{"formula": "BaCaSe2", "sg": "P4/nmm", "xc": "r²SCAN+rVV10 shifted to the HSE06 gap", "RI (long-wavelength limit)": 2.23, "high-frequency relative permittivity": 4.96, "optical constant n at 589 nm": 2.35, "Δn (long-wavelength limit)": 0.009, "Δn at 589 nm": 0.013, "photon energy hν at the 1 per micron onset of direct absorption [eV]": 2.95}
{"formula": "trigonal NaTlNiF6", "sg": "P-31c", "xc": "r²SCAN+U shifted to the HSE06 gap", "RI (long-wavelength limit)": 1.55, "high-frequency relative permittivity": 2.41, "optical constant n at 589 nm": 1.57, "Δn (long-wavelength limit)": 0.067, "Δn at 589 nm": 0.074, "Abbe number": 36}
{"formula": "orthorhombic Sr2InZrS5", "sg": "Cmc21", "xc": "r²SCAN shifted to the HSE06 gap", "RI (long-wavelength limit)": 3.18, "high-frequency relative permittivity": 10.1, "optical constant n at 589 nm": 2.31, "Δn (long-wavelength limit)": 1.085, "Δn at 589 nm": 1.341, "photon energy hν at the 1 per micron onset of direct absorption [eV]": 0.72}
{"formula": "tetragonal Nd2MoO6", "sg": "I41/acd", "xc": "r²SCAN shifted to the HSE06 gap", "RI (long-wavelength limit)": 2.10, "high-frequency relative permittivity": 4.41, "optical constant n at 589 nm": 2.16, "Δn (long-wavelength limit)": 0.065, "Δn at 589 nm": 0.075, "Abbe number": 27}
{"formula": "monoclinic LiPdF4", "sg": "P21/c", "xc": "r²SCAN shifted to the HSE06 gap", "RI (long-wavelength limit)": 1.84, "high-frequency relative permittivity": 3.39, "optical constant n at 589 nm": 1.95, "Δn (long-wavelength limit)": 0.097, "Δn at 589 nm": 0.195, "Abbe number": 7.9}
{"formula": "orthorhombic RbGeBr3", "sg": "Pna21", "xc": "r²SCAN+rVV10 shifted to the HSE06 gap", "RI (long-wavelength limit)": 2.07, "high-frequency relative permittivity": 4.27, "optical constant n at 589 nm": 2.22, "Δn (long-wavelength limit)": 0.042, "Δn at 589 nm": 0.074, "photon energy hν at the 1 per micron onset of direct absorption [eV]": 2.57}
{"formula": "monoclinic Gd4Al4O11", "sg": "Pm", "xc": "r²SCAN shifted to the HSE06 gap", "RI (long-wavelength limit)": 2.15, "high-frequency relative permittivity": 4.62, "optical constant n at 589 nm": 2.27, "Δn (long-wavelength limit)": 0.108, "Δn at 589 nm": 0.172, "photon energy hν at the 1 per micron onset of direct absorption [eV]": 2.54}
{"formula": "hexagonal WMoSeS3", "sg": "P-6m2", "xc": "r²SCAN+rVV10 shifted to the HSE06 gap", "RI (long-wavelength limit)": 3.45, "high-frequency relative permittivity": 11.9, "optical constant n at 589 nm": 4.41, "Δn (long-wavelength limit)": 0.757, "Δn at 589 nm": 1.749, "photon energy hν at the 1 per micron onset of direct absorption [eV]": 1.99}
{"formula": "monoclinic Mg3Hf2ZrN6", "sg": "C2/m", "xc": "r²SCAN shifted to the HSE06 gap", "RI (long-wavelength limit)": 2.62, "high-frequency relative permittivity": 6.89, "optical constant n at 589 nm": 2.79, "Δn (long-wavelength limit)": 0.205, "Δn at 589 nm": 0.242, "photon energy hν at the 1 per micron onset of direct absorption [eV]": 3.30}
{"formula": "monoclinic AgMo2O2(PO4)(P2O7)", "sg": "P21/c", "xc": "r²SCAN+U shifted to the HSE06 gap", "RI (long-wavelength limit)": 1.88, "high-frequency relative permittivity": 3.53, "optical constant n at 589 nm": 1.93, "Δn (long-wavelength limit)": 0.100, "Δn at 589 nm": 0.115, "Abbe number": 19}
{"formula": "monoclinic KCr5Se8", "sg": "C2/m", "xc": "r²SCAN shifted to the HSE06 gap", "RI (long-wavelength limit)": 3.29, "high-frequency relative permittivity": 10.8, "optical constant n at 589 nm": 3.32, "Δn (long-wavelength limit)": 0.196, "Δn at 589 nm": 0.733, "photon energy hν at the 1 per micron onset of direct absorption [eV]": 1.23}
{"formula": "cubic Rb2PtCl6", "sg": "Fm-3m", "xc": "r²SCAN+rVV10 shifted to the HSE06 gap", "RI (long-wavelength limit)": 1.91, "high-frequency relative permittivity": 3.65, "optical constant n at 589 nm": 1.98, "Abbe number": 18, "photon energy hν at the 1 per micron onset of direct absorption [eV]": 3.64, "computed blueshift of the absorption onset from the bandgap [eV]": 0.48, "measured": "refractive index = 1.817 (powder, at 589 nm, grain immersion in white light)"}